Calculated properties

Task: estimate the PBEsol+DMFT result for titanium platinum indium antimonide (Ti₂Pt₂InSb) (space group I-42d, no. 122) (+2.4% biaxial strain in the (001) plane).
Answer: largest lasting magnetic moment of any d shell in the paramagnetic regime 0.038 μB and maximum instantaneous local moment of a d shell 1.600 μB

Q: What does PBEsol give for ReRh₅Ni₂ intermetallic (space group I4/mmm, no. 139) (at 16 GPa)?
A: The average volume per atom is 12.3 Å3/atom.

Task: estimate the PBEsol result for Sc2MnAlO6 (space group R3).
Answer: average volume per atom 10.2 Å3/atom

Q: What does r2SCAN give for magnesium ruthenium phosphide (MgRu₂P) (space group Cmcm, no. 63)?
A: The heat of formation is -0.51 eV per atom.

Q: What does r²SCAN+D3(BJ) give for C₁₆H₁₁N₃ (space group P-1, no. 2) (at 1 GPa) (remark: doubtful)?
A: The conduction-band effective mass is 5.27 m₀.

Task: estimate the HSE06 result for nickel palladium silicide (NiPdSi) (space group P4/nmm, no. 129) (remark: doubtful: it includes the strain energy of another functional's geometry).
Answer: heat of formation -0.55 eV per atom

Q: What does SevenNet-l3i5 (machine-learned potential) give for titanium vanadium nickel silicide (TiV₂NiSi₂) (space group R-3m, no. 166)?
A: The heat of formation is -0.06 eV per atom.

Q: What does SCAN+rVV10 give for Ti₃Mo₁₃ intermetallic (space group Amm2, no. 38)?
A: The N(E) within ~0.4 eV of EF is 0.624 states/eV per atom.

Q: What does LDA give for tin platinum telluride (SnPt₃Te₈) (space group P-3m1, no. 164) (+1% biaxial strain in the (0001) plane)?
A: The N(E) within ~0.4 eV of EF is 0.405 states/eV per atom.

Task: estimate the PET-OMat-S+D3(BJ) (machine-learned potential) result for Ti₂WS₂Se₄ (space group P3m1, no. 156) (-3% biaxial strain in the (0001) plane).
Answer: energy relative to the unstrained structure 23.94 meV per atom and average in-plane stress (tensile positive) -6.336 GPa

Task: estimate the SG4 result for Hf₃Nb₂Pt intermetallic (space group Cmmm, no. 65) (remark: doubtful: it includes the strain energy of another functional's geometry).
Answer: heat of formation -0.33 eV per atom

Task: estimate the PBEsol result for tantalum tungsten boride (TaWB) (space group P4/mbm, no. 127).
Answer: heat of formation -0.48 eV per atom

Task: estimate the r²SCAN+SOC result for Pt₅Zn₃ intermetallic (space group Pbam, no. 55).
Answer: average volume per atom 14.5 Å3/atom

Task: estimate the HSE06 result for Cd₃BeS₂Se₂ (space group R3m, no. 160).
Answer: calculated electronic band gap 1.82 eV

Task: estimate the r2SCAN result for yttrium tungsten phosphide (YWP₃) (space group Cmcm, no. 63).
Answer: average volume per atom 28.0 Å3/atom

Q: What does r2SCAN give for titanium palladium nickel silicide (Ti₂PdNiSi₄) (space group Pm, no. 6) (-1.2% uniaxial strain along [010])?
A: The calculated electronic band gap is 0.00 eV.

Q: What does BLYP give for Cu₈Al intermetallic (space group C2/m, no. 12) (remark: doubtful)?
A: The N(E) within ~0.2 eV of EF is 0.285 states/eV per atom.

Q: What does HSE06+D3 give for C2F4 (space group P21/c)?
A: The shortest C–X distance (X in the first shell) is 1.317 Å and the maximum first-shell C–neighbour separation r_max is 1.318 Å.

Q: What does PBEsol give for Cd₂K₂STeSe (space group Cm, no. 8) (+1.5% biaxial strain in the (001) plane, other dimensions held)?
A: The conduction-band effective mass is 0.19 m₀.

Q: What does rev-vdW-DF2 give for HfSHCl (space group R3m, no. 160)?
A: The heat of formation is -1.50 eV per atom.

Task: estimate the r2SCAN result for Sc4RuCo (space group I422) (at 4 GPa).
Answer: elastic stiffness constant C33 195.1 GPa, elastic stiffness constant C44 10.87 GPa, ν_VRH 0.391, polycrystalline P-wave velocity 5.330 km/s, transverse elastic wave velocity in the polycrystal 2.257 km/s and Debye temperature from elastic constants 287.5 K

Q: What does r2SCAN give for Au₅Sn intermetallic (space group R32, no. 155) (-1.5% biaxial strain in the (11-20) plane)?
A: The average volume per atom is 18.3 Å3/atom.
As measured, unstrained Au5Sn (R32) has a volume of 17.88 Å³/atom (diffraction).

Task: estimate the MACE-MPA-0 (machine-learned potential) result for barium manganese indium oxide (BaMn₄InO₇) (space group F-43m, no. 216).
Answer: average volume per atom 15.2 Å3/atom

Task: estimate the SOGGA result for ScNiCr2O6 (space group R3) (-3.6% uniaxial strain along [11-20]).
Answer: magnetic moment per atom 0.30 μ_B/atom

Task: estimate the HSE06 result for TaSr₂NO₃ (space group Immm, no. 71) (at 6 GPa).
Answer: average volume per atom 14.1 Å3/atom

Task: estimate the PBEsol+SOC result for Cu₄NiCd intermetallic (space group P4/mmm, no. 123) (on the lattice of Pt4NiCd).
Answer: N(E) within ~0.2 eV of EF 0.473 states/eV per atom

Task: estimate the PBEsol result for ilmenite SnCdO₃ (space group R-3, no. 148).
Answer: average volume per atom 13.1 Å3/atom

Task: estimate the HSE12 result for Pb₃GeS₂Se₂ (space group Cmmm, no. 65).
Answer: lowest photon energy hν with α ≥ 10 μm⁻¹ 1.740 eV, spectral reflectance at 589 nm 48.38 %, RI at 589 nm 5.293, imaginary refractive index (589 nm) 1.187, RI at 193 nm 0.767 and imaginary refractive index (193 nm) 1.841

Q: What does PBEsol give for Ni₄Ag₃In₃ intermetallic (space group P2/m, no. 10) (remark: without LO-TO splitting)?
A: The ω_max(Γ) is 238 cm⁻¹.

Task: estimate the TASK result for Ga3In3P2Sb4 (space group Cm) (remark: doubtful: the gap is so narrow that the bands may be crossed or inverted).
Answer: calculated minimum direct band gap 0.114 eV

Task: estimate the WC result for hafnium carbide (Hf₂C) (space group P-3m1, no. 164).
Answer: N(E) within ~0.2 eV of EF 0.677 states/eV per atom and mean carrier speed at the Fermi energy 3.305 10⁵ m/s

Task: estimate the HSE06 result for calcium tin chloride (CaSnCl₆) (space group R-3, no. 148) (on the lattice of CaTiCl6).
Answer: calculated minimum direct band gap 4.370 eV, Voigt–Reuss–Hill shear modulus 13.55 GPa, Young's modulus E in the Hill approximation 34.30 GPa, elastic stiffness constant C11 38.80 GPa, elastic stiffness constant C12 10.05 GPa and elastic stiffness constant C13 19.80 GPa